1. V4Mn2Fe3O18 (space group P-1, No. 2): DFT (r2SCAN) largest local magnetic moment (spin contribution) 4.080 Bohr magnetons
2. NiO (space group R-3m): r2SCAN+rVV10 largest local magnetic moment (spin contribution) 1.565 Bohr magnetons [measured: ordered moment 2 μB (rhombohedral, for Ni, neutron diffraction)]
3. SrV4O10 (space group P-1, No. 2): PBE+U largest local magnetic moment (spin contribution) 1.010 Bohr magnetons
4. La2CoSiO6 (space group P4/mmm): DFT (PBEsol) (remark: doubtful) largest local magnetic moment (spin contribution) 1.418 Bohr magnetons
5. CrAlO2Cl2 (space group Pmm2, No. 25): hybrid DFT (HSE06) largest local magnetic moment (spin contribution) 2.930 Bohr magnetons
6. Sr2CoReO6 (space group I4/m, No. 87): PBE+U (remark: not the ground state) largest local magnetic moment (spin contribution) 2.395 Bohr magnetons
7. CrGaS2Cl2, sheet: DFT (r2SCAN) largest local magnetic moment (spin contribution) 2.975 Bohr magnetons
8. Ca4GdGa2As6 (space group Pbam, No. 55): PBE+U largest local magnetic moment (spin contribution) 6.890 Bohr magnetons
9. 2H-BaMnO3 (space group P63/mmc, No. 194), ferromagnetic: DFT (PBE) largest local magnetic moment (spin contribution) 2.814 Bohr magnetons [measured: BaMnO3 (P63/mmc): ordered moment 1.31 μB (for Mn, 1.7 K, neutron powder diffraction)]
10. Li4MnCo3O8 (space group C2/m): hybrid DFT (HSE06) largest local magnetic moment (spin contribution) 3.325 Bohr magnetons
11. CrNbO4 (space group Cmmm, No. 65), alternating spin-up and spin-down (001) planes: PBEsol+U largest local magnetic moment (spin contribution) 2.916 Bohr magnetons
12. Li3Fe3PdO8 (space group R-3m), -0.8% biaxial strain in the (0001) plane: DFT (r2SCAN) largest local magnetic moment (spin contribution) 4.109 Bohr magnetons, E_strain 1.506 meV atom⁻¹, mean in-plane stress (negative in compression) -2.756 GPa
13. EuB4O7 (space group Pmn21, No. 31): PBE+U largest local magnetic moment (spin contribution) 6.740 Bohr magnetons
14. NaAgFe2O3 (space group P212121): PBE+U largest local magnetic moment (spin contribution) 3.680 Bohr magnetons
15. Cs3RbCo2O5 (space group C2/c, No. 15): DFT (r2SCAN) largest local magnetic moment (spin contribution) 2.810 Bohr magnetons
16. MnFe2Al (space group I4/mmm, No. 139), biaxial ε∥ = +1.5%, (100) plane: DFT (PBE) largest local magnetic moment (spin contribution) 2.151 Bohr magnetons
17. MnInO3 (space group R3, No. 146), at a pressure of 4 GPa: DFT (PBE) largest local magnetic moment (spin contribution) 4.237 Bohr magnetons [measured: MnInO3 (hexagonal manganite, P63cm) at ambient pressure: ordered moment 3.25 μB (for Mn, 1.5 K, neutron powder diffraction)]
18. Li2Ni3AlO6 (space group C2): PBE+U largest local magnetic moment (spin contribution) 1.740 Bohr magnetons
19. cubic Sr2NiMoO6: PBE+U largest local magnetic moment (spin contribution) 1.716 Bohr magnetons [measured: Sr2NiMoO6 (I4/m): ordered moment 1.88 μB (for Ni, at 20 K, by neutron diffraction, on a powder)]
20. FeTe, sheet: WC largest local magnetic moment (spin contribution) 2.343 Bohr magnetons
21. KTl2CrO3 (space group Pnma): PBE+U largest local magnetic moment (spin contribution) 2.910 Bohr magnetons
22. Cu2CdSnO4 (space group P4mm, No. 99): optB88-vdW (remark: doubtful) largest local magnetic moment (spin contribution) 0.001 Bohr magnetons
23. WFe2Al (space group Fm-3m): DFT (r2SCAN) (remark: not the ground state) largest local magnetic moment (spin contribution) 0.662 Bohr magnetons
24. CdMn2O4 (space group Fddd, No. 70): PBE+U largest local magnetic moment (spin contribution) 3.870 Bohr magnetons